Calculated properties

rutile tin(IV) oxide; rVV10; volume 12.7 Å³ per atom [observed: volume = 11.97 Å³/atom (diffraction)]
SrB₂S₄ (space group R3̄); HSE06; calculated smallest direct gap 4.028 eV; hole mass (harmonic mean over directions) 2.084 m_e